[r2SCAN] Ti4NiBi2 (space group I4/mcm, no. 140): width of the hyperbolic range of photon energy = 0.00 eV, chroma C* = 3, lightness L* = 76.5, redness a* = 2, yellowness b* = 3, least plasma energy over polarisations = 0.94 eV
[r²SCAN+D4] TiOBr (space group Pmmn, no. 59): formation energy = -2.4 eV per atom
[r2SCAN] cubic perovskite BaZrO3: calculated least direct gap = 3.96 eV [experiment: smallest direct gap = 5.3 eV (cubic perovskite, Γ-Γ)]
[PBEsol] La2PtCu3 (space group Imm2): formation energy = -0.4 eV per atom
[r2SCAN] LaY3Sc4O12 (space group Pm, no. 6): electronic permittivity by r2SCAN = 4.42
[r2SCAN] CaHf3N4 (space group P63/mmc, no. 194): volume = 12 Å³ per atom
[r²SCAN+rVV10] Sr3SiO (space group Pnma), (100) surface: ionization potential = 1.9 eV
[r²SCAN with independent particles and HSE06's gap, where absorption reaches 1 per μm] Ga2SbP (space group P-4m2), gap: HSE06, wavelength: 589, thickness: 500: photon energy at which absorption reaches 1 per μm = 1.10 eV
[r²SCAN+rVV10] Cu2InTe3 (space group Cc, no. 9): density = 6.21 g/cm³, energy above competing phases = 2 meV/atom, cohesive energy = 3.31 eV/atom, states at Fermi level = 0.41 per eV per atom
[r2SCAN] YGa2 (space group P6/mmm, no. 191): volume = 21 Å³ per atom [experiment: volume = 21.05 Å³/atom (diffraction)]
[r2SCAN] A15 Mo3Sn (space group Pm-3n): volume = 17 Å³ per atom
[r2SCAN] Tb3Co2Zn3 (space group Cmcm, no. 63) (remark: 4f moments left out): net magnetic moment = 0.0 μB per atom
[r²SCAN, at 300 K with vibrations] ZnIn2GeN4 (space group I-42m, no. 121): volume at 300 K with vibrations by r2SCAN = 13.50 Å³ per atom
[HSE06] Sr2GaTaO6 (space group I4/m): density-of-states mass of the electrons in HSE06 = 1.60 mₑ, complexity factor of the electrons in HSE06 = 1, electron mass in HSE06, in the lightest direction = 1.12 mₑ, electron mass in HSE06, in the heaviest direction = 2.02 mₑ, least vertical distance from the electrons' band to the next, near its edge, in HSE06 = 0.04 eV, assured complexity factor of the electrons in HSE06 = 1
[r2SCAN] YZr2N3 (010) (space group Immm, no. 71): work function = 1.8 eV
[the Boltzmann equation for a metal (r²SCAN, scaled by Ziman's formula, with PBEsol's spin-orbit correction)] Hf2SnP (space group P63/mmc): phonon-limited resistivity at 77 K by Ziman's formula in r2SCAN, with any correction for spin-orbit coupling = 13.04 μΩ cm
[r2SCAN] Sr2Ir2Cu (space group Immm, no. 71): formation energy = -0.3 eV per atom
[r²SCAN+U] Dy2NiMnO6 double perovskite (remark: 4f levels left out): calculated band gap = 2.1 eV
[AMSET without the carriers' screening of phonons (r²SCAN's bands fitted to HSE06's, with spin-orbit coupling)] AgInTeSe (space group I212121), temperature: 600, bands: hse06, carriers: electrons, doping: 19: Seebeck coefficient with 10¹⁹ electrons per cm³ at 600 K by AMSET = -125 μV/K
[DD-r²SCANH with spin-orbit coupling] Ca3Ge2P4 (space group P21/c): excess of the least direct gap over the band gap by DD-r2SCANH = 0.08 eV
[HSE06] RbLiSe (space group P4/nmm): calculated band gap = 3.3 eV
[HSE06] SbAs3Te6 (space group R3m, no. 160): calculated least direct gap = 0.45 eV, calculated band gap with spin-orbit coupling = 0.21 eV
[r²SCAN, with independent particles] Li4CaZn2 (space group R-3m, no. 166): film's extinction coefficient k at 193 nm = 1.31, film's refractive index n at 193 nm = 0.43
[r2SCAN] Zr3AlC2 MAX phase: volume = 16 Å³ per atom